* In2S3Sb2Te3 [Cm, #8], fixed Bi2Sb2S3Te3 cell: LDA calculated minimum direct energy gap 0.716 eV
* WMo3Te8 [Pmm2], +1.6% biaxial strain in the (010) plane: LDA calculated minimum direct energy gap 0.864 eV
* GeO6Si2 [C222, #21], under an applied pressure of 10 GPa: PBE calculated minimum direct energy gap 4.834 eV
* Cu2S2Se2W [P2, #3], uniaxial ε_[010] = +4.5%, ε⊥ = 0: LDA calculated minimum direct energy gap 1.389 eV
* O4SiSn [Cmmm, #65], under biaxial strain of +1.5% in the (010) plane: LDA calculated minimum direct energy gap 1.716 eV
* cubic O3SrTi, under biaxial strain of +2% in the (001) plane: PBEsol calculated minimum direct energy gap 2.124 eV; vs expt.: unstrained O3SrTi (perovskite, Pm-3m): smallest direct gap 3.75 eV (ellipsometry)
* NbO4Y [P-4m2, #115]: LDA calculated minimum direct energy gap 2.093 eV; vs expt.: NbO4Y (C2/c): band gap 4.1 eV (powder, absorption edge and luminescence excitation)
* α-Ga2O3: GLLB-SC calculated minimum direct energy gap 5.054 eV; vs expt.: smallest direct gap 5.3 eV (α (corundum))
* cubic MgO6Pb2Te, under biaxial strain of +0.5% in the (001) plane: PBE calculated minimum direct energy gap 2.232 eV
* Pb3SnTe4 [P4/mmm, #123], under biaxial strain of -1.2% in the (001) plane: PBE calculated minimum direct energy gap 0.371 eV
* GeMgN2 [P3m1, #156]: GW (G₀W₀@PBE) calculated minimum direct energy gap 1.179 eV; vs expt.: GeMgN2 (Pna21): band gap 4.28 eV (film, optical transmittance)
* α-Br3CsPb, uniaxial ε_[111] = +1.6%, ε⊥ = 0: r²SCAN calculated minimum direct energy gap 2.102 eV
* AgAlCl6K2 [Fm-3m, #225]: HSE06 calculated minimum direct energy gap 3.696 eV
* HfS2Se2Zr [P-3m1, #164], +3% strain applied along the [1-100] axis: PBE (remark: doubtful: the gap is so narrow that the bands may be crossed or inverted) calculated minimum direct energy gap 0.472 eV
* AgGaTe2 [I-42d, #122]: PW91 calculated minimum direct energy gap 0.174 eV; vs expt.: band gap 1.35 eV (chalcopyrite)
* GeHfO8Zr2 [P1, #1], +1.5% strain applied along the [100] axis: PBE calculated minimum direct energy gap 3.954 eV
* SeZn: HSE06@PBE calculated minimum direct energy gap 2.378 eV; vs expt.: band gap 2.67 eV (cubic, 300 K)
* C5Si4Sn [R3m, #160]: GFN1-xTB (tight binding) calculated minimum direct energy gap 2.589 eV
* MgO2Sn [P21/m, #11]: HSE06@PBE calculated minimum direct energy gap 3.170 eV
* O8SiSn3 [Cmmm, #65]: HSE06 calculated minimum direct energy gap 2.839 eV
* GeN8Si5 [Pm, #6], under biaxial strain of -1.6% in the (001) plane: HSE06@PBE calculated minimum direct energy gap 5.702 eV
* β-N4Sn3 [P63/m, #176]: PBE0@PBE calculated minimum direct energy gap 2.008 eV; vs expt.: N4Sn3 (Fd-3m): band gap 1.6 eV (powder, soft X-ray absorption and emission spectroscopy)
* HfO8Zr3 [P-4m2, #115], under biaxial strain of -3% in the (001) plane: HSE06@PBE calculated minimum direct energy gap 6.391 eV
* CdO6V2 [Fm-3m, #225]: PBEsol (remark: doubtful: the gap is so narrow that the bands may be crossed or inverted) calculated minimum direct energy gap 0.037 eV